First-principles data

Sc3ZrAl8 (R3m) | r²SCAN | average volume per atom 17.9 Å³ per atom
MgAl2Ge2 (#164) | r²SCAN | average volume per atom 19.7 Å³ per atom
TiTaVO6 (P42nm) | r2SCAN+U | average volume per atom 10.9 Å³ per atom
Pb4Ti3TeO13 (#160) | r²SCAN | average volume per atom 13.2 Å³ per atom
C6H9O9P3 (#2) | r2SCAN+rVV10 | average volume per atom 9.9 Å³ per atom [lab value: volume = 10.34 Å³/atom (120 K, diffraction)]
Y3IrIn5 (#189) | r²SCAN | average volume per atom 24.0 Å³ per atom
Y4Bi2SbSe (#10) | r2SCAN+rVV10 | average volume per atom 28.9 Å³ per atom
YCo2As2 (#129) | r²SCAN | average volume per atom 15.5 Å³ per atom
TaBr2F2 (Immm) | r2SCAN+rVV10 | average volume per atom 21.2 Å³ per atom
Cs7Ca4(N3)15 (#2) | r²SCAN | average volume per atom 18.0 Å³ per atom [lab value: volume = 17.97 Å³/atom (diffraction)]
RbBaAsSe4 (#11) | r2SCAN+rVV10 | average volume per atom 32.4 Å³ per atom
U2Al3C4 (P63/mmc) | r²SCAN | average volume per atom 13.2 Å³ per atom
C7H6N4O2 (#14) | r2SCAN+rVV10 | average volume per atom 8.9 Å³ per atom
Rb3Ag2PdBr9 (#164) | r2SCAN+rVV10 | average volume per atom 29.6 Å³ per atom
TiAgAu2 (#123) | r²SCAN | average volume per atom 17.2 Å³ per atom
Ga2SbTe4Cl7 (#14) | r2SCAN+rVV10 | average volume per atom 30.8 Å³ per atom [lab value: volume = 30.89 Å³/atom (123 K, diffraction)]
SrAgSn3 (Cmcm) | r²SCAN | average volume per atom 28.3 Å³ per atom
NaCl3 (#62) | r²SCAN | average volume per atom 23.9 Å³ per atom
ordered CsMg0.5Cd0.5P (#115) | r2SCAN+rVV10 | average volume per atom 28.7 Å³ per atom
NbZn12 (I4/mmm) | r²SCAN | average volume per atom 14.2 Å³ per atom
YCoRhGe2 (I-4m2) | r²SCAN | average volume per atom 16.8 Å³ per atom
Pd4Zn3Si (#139) | r²SCAN | average volume per atom 13.8 Å³ per atom
Y3Ir2Al9 (#71) | r²SCAN | average volume per atom 18.2 Å³ per atom
NaIr4P12 (#204) | r²SCAN | average volume per atom 15.5 Å³ per atom
Mg2Ir3In (#65) | r²SCAN | average volume per atom 15.4 Å³ per atom
GdTaO4 (I41/a) | r²SCAN | average volume per atom 12.8 Å³ per atom [lab value: GdTaO4 (P2/c): volume = 12.61 Å³/atom (diffraction)]
CsLu3Cu2Te6 (#12) | r2SCAN+rVV10 | average volume per atom 30.8 Å³ per atom
NaAg2CeCl6 (#14) | r2SCAN+U | average volume per atom 25.6 Å³ per atom
CsHIF7 (#2) | r²SCAN | average volume per atom 16.6 Å³ per atom [lab value: volume = 16.32 Å³/atom (120 K, diffraction)]
Li4IBrCl2 (Pmn21) | r2SCAN+rVV10 | average volume per atom 23.9 Å³ per atom
BaCu (R-3m) | r2SCAN+rVV10 | average volume per atom 34.8 Å³ per atom
Nb5Se2S2 (#12) | r²SCAN | average volume per atom 18.0 Å³ per atom